Compound & Symmetry & Case & measured & Theory & Result \\
\hline
half-Heusler NbIrGe & - & temperature: 300, grain: 20, mass of: Nb, mass: 50.9 & - & Boltzmann equation in r2SCAN+rVV10, with Nb's mass set to 50.9 & coherence fraction κC/(κP + κC) at room temperature from r2SCAN BTE calculations with one element's mass modified 0.41 %; four-phonon contribution to the total scattering rate of heat-carrying phonons at room temperature with one element's mass modified (BTE, r2SCAN) 2.6 %; κ-weighted median phonon MFP at room temperature with mass substitution on one element (Boltzmann transport, r2SCAN meta-GGA) 156.3 nm; a-axis lattice thermal conductivity κ_lat at room temperature with mass substitution on one element (r2SCAN, phonon BTE) 39.32 W/m-K; κL along b at room temperature (r2SCAN, phonon BTE, modified mass for one element) 39.32 W/m-K; r²SCAN Boltzmann transport lattice thermal conductivity κ_lat along c at room temperature with an artificial mass for one element 39.32 W/m-K \\
LiMgPtSn & F-43m & - & - & DFT-r2SCAN & shear modulus G 44.8 GPa; E 117 GPa \\
spinel zinc iron oxide & - & - & volume 10.74 Å³/atom (diffraction) & r2SCAN+U & mean atomic volume 10.8 Å³/atom \\
ordered Sn0.5Ge0.5S & P2_1/m & - & - & r2SCAN+rVV10 & shear modulus G 16 GPa; E 39 GPa \\
Ba2Zr7O16 & R-3 & - & - & DFT-r2SCAN & magnetic moment per atom 0.00 μB/atom \\
γ-cuprous iodide & - & - & band gap 3.1 eV (zincblende), density 5.63 g/cm³ (marshite) & HSEsol & calculated Eg (direct) 2.58 eV; D_calc 5.88 g/cm³; E_hull (compound itself excluded from the hull) -68 meV atom⁻¹ \\
CaWO4 (calcium wolframate) & I4_1/amd & (301) facet & - & DFT-r2SCAN & surface energy γ 0.52 J/m2 \\
BTe & P6_3/mmc & carriers: electrons, per-atom: 0.05 & - & DFT-r2SCAN & r2SCAN-calculated critical temperature for superconductivity at an electron doping level of 0.05 per atom 8.4 K; Tc (anisotropic, r2SCAN, 0.05 e⁻/atom doping) 9.7 K; electron-phonon coupling strength calculated with r2SCAN for 0.05 added electrons per atom 0.66; α²F-weighted log-average phonon energy from r2SCAN with 0.05 excess electrons per atom 28.2 meV \\
HfVB4 & Pbam & - & - & DFT-HSE06 & formation enthalpy -0.84 eV per atom \\
KZn4As2P & R-3m & - & - & r2SCAN+rVV10 & mean atomic volume 20.7 Å³/atom \\
TaOBr3 & I4/mmm & - & - & DFT-r2SCAN & formation enthalpy -1.65 eV per atom \\
LiMo2O6 & P-1 & - & - & r2SCAN+U & shear modulus G 57 GPa; E 146 GPa \\
ordered Hf0.5Zr0.5Fe2 & F-43m & - & - & DFT-r2SCAN & magnetic moment per atom 1.21 μB/atom \\
wurtzite beryllium telluride & - & - & BeTe (F-43m): smallest direct gap 4.2 eV; BeTe (zincblende, F-43m): density 5.09 g/cm³ (calculated density) & DFT-HSE06 & calculated Eg (direct) 3.55 eV; D_calc 5.08 g/cm³ \\
zinc-blende GaAs & F-43m & - & band gap 1.43 eV (sphalerite, at Γ), density 5.316 g/cm³ (zincblende, 300 K) & DFT-HSE06 & calculated Eg (direct) 1.28 eV; D_calc 5.24 g/cm³ \\
bixbyite Ti2O3 & Ia-3 & - & Ti2O3 (R-3c): volume 10.53 Å³/atom (diffraction) & r2SCAN+U & mean atomic volume 11.1 Å³/atom \\